Computed values

Task: estimate the r²SCAN result for ordered MgSe0.5Te0.5 in I-42d, #122 (at 1.5 GPa).
Answer: mean atomic volume 29 Å³/atom

Q: What does DD-r2SCANH give for Ba2InPO6 in Fm-3m, #225?
A: The theoretical band-gap energy is 3.3 eV.

Q: What does PBEsol+DMFT give for Ni2GaAl in P63/mmc?
A: The largest long-lived d-shell local moment in the paramagnetic state is 0.042 Bohr magnetons, the max. d-shell μ_inst is 0.969 Bohr magnetons and the quasiparticle mass enhancement 1/Z is 1.211.

Task: estimate the HSE06 result for Cs4Cu4TeSe3 in Cm, #8.
Answer: formation enthalpy -0.8 eV atom⁻¹

Task: estimate the Stillinger-Weber (force field) result for wurtzite ZnS in P63mc (+6.75% shear strain between [1-100] and [0001]).
Answer: minimum optical phonon frequency ω_min at the Γ point (imaginary modes negative) 97.81 cm^-1

Task: estimate the PET-OMat-S+D3(BJ) (machine-learned potential) result for Cu2ZnTiS2Se2 in Fmm2, #42.
Answer: mean atomic volume 20 Å³/atom

Q: What does PBEsol give for TiRu2 in Cmcm, #63?
A: The mean atomic volume is 14 Å³/atom.

Task: estimate the r²SCAN result for Ag7Pt in Fm-3m, #225.
Answer: intrinsic resistivity at 300 K 3 μΩ cm

Task: estimate the HISS result for PdCu3 in R-3m, #166.
Answer: mean atomic volume 13 Å³/atom
As measured, PdCu3 (P4/mmm) has a volume of 12.50 Å³/atom (diffraction).

Q: What does HSE06+D3(BJ) give for Bi4S4ICl3 in P3m1, #156?
A: The second-order elastic constant C44 is 10.28 GPa, the highest phonon frequency at q = 0 for the cell used in the calculation is 272.9 cm^-1, the BiSCl–BiSI mixing energy (P3m1 endmembers as reference) is 7.187 meV atom⁻¹ and the Poisson's ratio (Voigt–Reuss–Hill average) is 0.278.

Q: What does PET-OMAD-S (machine-learned potential) give for Ti3Mo2Rh in P4/mmm?
A: The mean atomic volume is 15 Å³/atom.

Q: What does HSE06 give for TaPd2 in Immm (+1.2% biaxial strain in the (001) plane) (remark: doubtful: the average over energy may be far from the value at the Fermi level itself, and can even change the other way)?
A: The average DOS within approximately ±0.2 eV of the Fermi level is 0.453 states/eV per atom.

Task: estimate the HSE06 result for ordered AlAs0.4Sb0.6 in R-3m, #166 (ε_biax = -2% in the (11-20) plane).
Answer: average DOS within approximately ±0.2 eV of the Fermi level 0.341 states/eV per atom and direction-averaged in-plane stress σip (positive for tension) -2.342 GPa

Task: estimate the PBEsol result for Sn4SSe3 in R-3m (on the lattice of Pb4SSe3) (remark: without LO-TO splitting).
Answer: highest Γ-point phonon frequency 181 cm^-1

Task: estimate the HSE06+D3(BJ) result for Pt3Se4Te2 in P3m1, #156 (uniaxially strained by -0.8% along [11-20]).
Answer: theoretical band-gap energy 0.0 eV

Task: estimate the PBEsol result for beta-Ga2O3 in C2/m, #12 (ε_biax = +1% in the (001) plane).
Answer: mean atomic volume 11 Å³/atom
Measurements on unstrained Ga2O3 (C2/m) find a volume of 10.44 Å³/atom (273 K, diffraction).

Task: estimate the r²SCAN result for Nb2Pd3 in Immm, #71.
Answer: minimum optical phonon frequency ω_min at the Γ point (imaginary modes negative) 87.69 cm^-1

Q: What does vdW-DF-cx give for ordered Hf0.5Zr1.5Cu in P4mm, #99?
A: The mean atomic volume is 19 Å³/atom.

Q: What does PBEsol give for PTaO4 in Amm2, #38?
A: The electron effective mass m* is 1.27 m0.

Q: What does PET-OMAD-S+D3(BJ) (machine-learned potential) give for Sb3GaSe4Te2 in Cm (remark: doubtful: this method may have relaxed the cell to another structure than the given one)?
A: The mean atomic volume is 25 Å³/atom.

Task: estimate the HSE06 result for Pb2Sb2O4BrCl in Amm2 (+1.6% uniaxial strain along [001], other dimensions held).
Answer: theoretical minimum direct band gap 2.894 eV

Task: estimate the HSE06 result for Ge.
Answer: theoretical band-gap energy 0.9 eV

Q: What does r²SCAN give for ordered Ga0.25Al0.75N in R3m, #160 (ε_biax = -1% in the (0001) plane)?
A: The lattice parameter along the a axis is 3.081 Å, the lattice parameter c is 30.62 Å, the mass density is 4.089 g cm⁻³, the nearest-neighbor distance averaged over all atoms is 1.888 Å, the distance from gallium to the closest atom in its first coordination shell is 1.916 Å and the maximum first-shell bond length around gallium is 1.956 Å.

Task: estimate the HSE06 result for HfNi2Si2 in I4/mmm (on the lattice of TiNi2Si2).
Answer: average DOS within approximately ±0.2 eV of the Fermi level 0.406 states/eV per atom

Q: What does r²SCAN give for ScPtP in P-6m2, #187?
A: The mean atomic volume is 17 Å³/atom.

Q: What does HSE06 give for Ag2TeI4 in I4/m, #87?
A: The theoretical band-gap energy is 2.4 eV.

Task: estimate the PBEsol result for Al2Se5 in I4/m, #87.
Answer: electron effective mass m* 0.57 m0

Q: What does AM05 give for Hf2TaN3 in C2/m?
A: The theoretical band-gap energy is 0.0 eV.

Q: What does r²SCAN give for Sc2Se in P-3m1, #164?
A: The intrinsic resistivity at 300 K is 78 μΩ cm.

Task: estimate the AM05 result for B20 NiSi (uniaxially strained by +2.4% along [001]).
Answer: average DOS within approximately ±0.2 eV of the Fermi level 0.317 states/eV per atom, strain energy 2.091 meV atom⁻¹ and uniaxial normal stress (compression negative) 2.033 GPa

Task: estimate the HISS result for WRu2Ni in I4/mmm, #139 (remark: without LO-TO splitting).
Answer: highest Γ-point phonon frequency 250 cm^-1

Task: estimate the LDA result for SeO2 in P42/mbc, #135.
Answer: minimum optical phonon frequency ω_min at the Γ point (imaginary modes negative) -68.00 cm^-1